Fe₂CrCSn (P4/mmm), [001] axis strained uniaxially by +3% by hybrid DFT (HSE06) (remark: doubtful) => energy relative to the unstrained cell 3.630 meV/atom, uniaxial stress, positive in tension 2.912 GPa
NaLiRaSnSe₄ (I-4), [001] axis strained uniaxially by +1.2% by PET-MAD-S 1.6 (machine-learned potential) => volume 30 Å³ per atom
Ru₂AlP (P4/mmm) by vdW-DF2 => volume 14 Å³ per atom
Nb₃Fe (C2/m) by DFT (r2SCAN) => magnetic moment 0.3 μB per atom
Al₃PAs₂ (P3m1), [1-100] axis strained uniaxially by +1% by PET-OMAD-S (machine-learned potential) => mean lattice thermal conductivity at 300 K 42.93 W/(m K), lattice thermal conductivity across the c axis at 300 K 47.86 W/(m K), lattice thermal conductivity along the c axis at 300 K 33.07 W/(m K), mean lattice thermal conductivity at 300 K with a single isotope of each element 42.93 W/(m K)
Pb2Cd2SSe3 (Pm), +2.4% shear strain between [001] and [010] by DD-RSH-CAM => calculated band gap 0.9 eV
CsRbLi₂Hg₂Se₄ (Cmm2) by vdW-DF3-opt2 => volume 29 Å³ per atom
rhombohedral perovskite LaGaO₃, [1-100] axis strained uniaxially by +3.6% by r2SCAN+D3(BJ) => calculated smallest direct gap 4.390 eV; vs experiment: unstrained LaGaO3 (Pnma): band gap = 4.4 eV
NaMgAgF6 (P312) by DFT (PBEsol) => volume 13 Å³ per atom
K₂PtSe₂ (Immm) by DFT (PBEsol) => calculated band gap 0.9 eV
PdCu₂ (C2/m), [100] axis strained uniaxially by -1.2% by DFT (PBEsol) => volume 12 Å³ per atom
InAlPAs (R3m) by DFT (PBEsol) => shear modulus (Hill average) 35.16 GPa, Young's modulus (Hill average) 90.22 GPa, elastic constant C11 123.7 GPa, elastic constant C12 46.34 GPa, elastic constant C13 38.04 GPa